Simulation summary

formula  symmetry  method  cell volume per atom [Å^3/atom]  experiment
BaSr2BiI3  P4/mmm  HSE06  46  -
tetragonal CaO8SrW2  No. 82  r²SCAN  14  -
triclinic Ag7As16BeIn23MgSe16  No. 1  HSEsol  27  -
tetragonal ordered Hg0.75Zn0.25Se  No. 121  r2SCAN+rVV10  27  -
Li5Mo7N12  Cmc21  r²SCAN  9  -
Li6Al7O14  R-3  r²SCAN  8  -
tetragonal AuB5Ca8N10  No. 123  r²SCAN  15  -
rhombohedral Ca3O6Te  No. 148  r²SCAN  14  -
monoclinic DyS6Y3  No. 11  r2SCAN+rVV10  21  -
orthorhombic CuIn2Sr5  No. 46  r²SCAN  37  -
rhombohedral Al4Ba6Mg19  No. 160  r²SCAN  28  -
orthorhombic DyLiO2  No. 62  r2SCAN+rVV10  12  DyLiO2 (P21/c): volume = 13.18 Å³/atom (diffraction)
monoclinic C2F4  No. 14  rev-vdW-DF2  13  -
rhombohedral BiLi2O6Ta  No. 146  r2SCAN+rVV10  11  -
orthorhombic Cr2MgPt9  No. 65  r²SCAN  15  -
2H-Se2V  -  optB86b-vdW  20  -
rhombohedral Bi3InSe6  No. 160  HSE06+D3  26  -
cubic Ce3Ni3Sb4  No. 220  r2SCAN+rVV10  21  -
cubic LaN4Zr3  No. 221  r²SCAN  14  -
tetragonal BeCd2MgS4  No. 82  r2SCAN+rVV10  21  -
orthorhombic O4Tl2W  No. 62  r²SCAN  20  -
triclinic Al17Gd12N3O45Si3  No. 1  r²SCAN  11  -
triclinic Br48Cu8RuTl23  No. 2  r2SCAN+U+rVV10  29  -
orthorhombic NiO2  No. 58  r2SCAN+rVV10  8  -
IrSn3  Cmce  r²SCAN  22  -
orthorhombic Ba2In2O5  No. 55  r2SCAN+U  16  Ba2In2O5 (Ima2): volume = 16.97 Å³/atom (diffraction)
triclinic O9Os2Rb2  No. 2  r²SCAN  17  -
tetragonal HHg2Rh4Sc3  No. 139  PBEsol  15  -
tetragonal CrFeO6Te  No. 102  r2SCAN+U  11  -
tetragonal Ru3Si2Zn2  No. 139  r²SCAN  13  -
monoclinic BrNbSe3  No. 12  r2SCAN+rVV10  27  -
rhombohedral CHfZr  No. 160  r²SCAN  17  -